{"compound": "orthorhombic AlB7N8", "space_group": "#44", "system": "at a pressure of 6 GPa", "method": "PBE+D3(BJ)", "lattice parameter a [Å]": 2.562, "unit cell dimension b [Å]": 23.31, "unit-cell parameter c [Å]": 4.509, "mass density [g/cm3]": 2.647, "avg. NN distance rNN [Å]": 1.469, "shortest center-to-vertex distance in the B coordination polyhedron [Å]": 1.325}
{"compound": "ZrSSe", "system": "isolated sheet", "method": "HSE06 hybrid DFT", "remark": "doubtful", "IP [eV]": 6.3}
{"compound": "molybdenum trioxide-II", "system": "uniaxial strain ∥ [010]: -0.8%", "method": "HSE06@PBE", "theoretical bandgap energy [eV]": 3.5, "experimental value": "unstrained MoO3 (Pnma): band gap = 2.8 eV (powder, diffuse reflectance)"}
{"compound": "HfS", "space_group": "P63mc", "method": "r2SCAN meta-GGA", "theoretical bandgap energy [eV]": 0.2}
{"compound": "rhombohedral ordered Sn0.2Si0.8C", "space_group": "#160", "system": "sheared by +1.5% between the [1-100] and [0001] axes", "method": "GFN1-xTB (tight binding)", "theoretical minimum direct energy gap [eV]": 2.554}
{"compound": "cubic Li-Au-Bi compound Li2AuBi", "space_group": "#216", "method": "r2SCAN meta-GGA", "density of electronic states g(E) within roughly 0.2 eV on either side of the Fermi level [states/eV per atom]": 0.109}
{"compound": "orthorhombic BiSbO4 (bismuth antimonate)", "space_group": "#65", "system": "uniaxial ε_[010] = +2.4%, ε⊥ = 0", "method": "TPSS", "theoretical minimum direct energy gap [eV]": 2.008}
{"compound": "cubic LiH (lithium hydride)", "space_group": "#225", "method": "DFT (PBEsol)", "lattice parameter a [Å]": 3.980, "mass density [g/cm3]": 0.837, "avg. NN distance rNN [Å]": 1.990, "experimental value": "a = 4.069 Å (rock-salt, single crystal, 298 K, deuteride, 7LiD isotopic composition, x-ray diffraction), density = 0.77 g/cm³ (rock-salt)"}
{"compound": "beta-Mg3As2", "space_group": "P-3m1", "method": "DFT-LDA", "cell volume per atom [Å^3/atom]": 21, "experimental value": "Mg3As2 (Pn-3m): volume = 22.70 Å³/atom (diffraction)"}
{"compound": "2H-SiC", "space_group": "P63mc", "system": "+2% biaxial strain in the (11-20) plane", "method": "HSE06@PBE", "theoretical minimum direct energy gap [eV]": 5.026, "experimental value": "unstrained SiC (3C, F-43m): smallest direct gap = 5.8 eV (X5v-X1c critical point transition, assigned with band calculation, reflectivity)"}
{"compound": "orthorhombic ordered Ca0.5Sr0.5SnSe3", "space_group": "#44", "method": "r2SCAN meta-GGA", "formation energy [eV per atom]": -1.0}
{"compound": "BaPb3Al2Nb2O12", "space_group": "I4mm", "method": "SevenNet-l3i5 (machine-learned potential)", "formation energy [eV per atom]": -2.3}
{"compound": "monoclinic ordered Ge0.25Si0.75", "space_group": "#10", "method": "PET-MAD-S 1.6 (machine-learned potential)", "cell volume per atom [Å^3/atom]": 21}
{"compound": "cubic PtGeAs", "space_group": "#216", "method": "DFT-LDA", "cell volume per atom [Å^3/atom]": 18}
{"compound": "monoclinic platinum palladium selenide (PtPdSe4)", "space_group": "#14", "method": "HSE06@PBE", "theoretical bandgap energy [eV]": 0.7}
{"compound": "monoclinic lutetium scandium tantalum oxide (LuScTa2O8)", "space_group": "#3", "method": "DFT (PBE)", "formation energy [eV per atom]": -3.2}
{"compound": "rhombohedral Zr5AsPTe4", "space_group": "#160", "system": "(0001)-plane biaxial strain: -1%", "method": "PBE+D3(BJ)", "lattice parameter a [Å]": 3.755, "unit-cell parameter c [Å]": 61.45, "mass density [g/cm3]": 7.118, "avg. NN distance rNN [Å]": 2.737, "shortest center-to-vertex distance in the Zr coordination polyhedron [Å]": 2.566, "maximum first-shell bond length around zirconium [Å]": 2.954}
{"compound": "tetragonal scandium zinc thallium carbide (ScZnTlC2)", "space_group": "#115", "system": "at a pressure of 10 GPa", "method": "DFT (PBE)", "relative volume variation [%]": -12.37}
{"compound": "hexagonal niobium molybdenum sulfide (NbMoS4)", "space_group": "#187", "method": "GFN1-xTB (tight binding)", "remark": "without LO-TO splitting", "highest Γ-point phonon frequency [cm-1]": 397}
{"compound": "hexagonal GeSe (germanium selenide)", "space_group": "#186", "method": "DFT (PBE)", "cell volume per atom [Å^3/atom]": 29, "experimental value": "GeSe (Pnma): volume = 22.91 Å³/atom (diffraction)"}
{"compound": "HfNiGeSi", "space_group": "Pmn21", "method": "DFT (PBEsol)", "maximum first-shell bond length around nickel [Å]": 2.451}
{"compound": "trigonal lead silicide (PbSi5)", "space_group": "#156", "method": "DFT (PBE)", "cell volume per atom [Å^3/atom]": 23}
{"compound": "monoclinic lithium iron cobalt oxide (Li6Fe5CoO12)", "space_group": "#12", "method": "PBE+U", "lattice parameter a [Å]": 5.084, "unit cell dimension b [Å]": 8.813, "unit-cell parameter c [Å]": 10.10, "conventional unit-cell parameter β [degrees]": 99.40}
{"compound": "CaC2-type strontium carbide", "system": "uniaxial strain ∥ [110]: +3%", "method": "r2SCAN meta-GGA", "energy difference ΔE with respect to the unstrained lattice [meV/atom]": 4.565, "uniaxial stress σ (positive in tension) [GPa]": 2.418}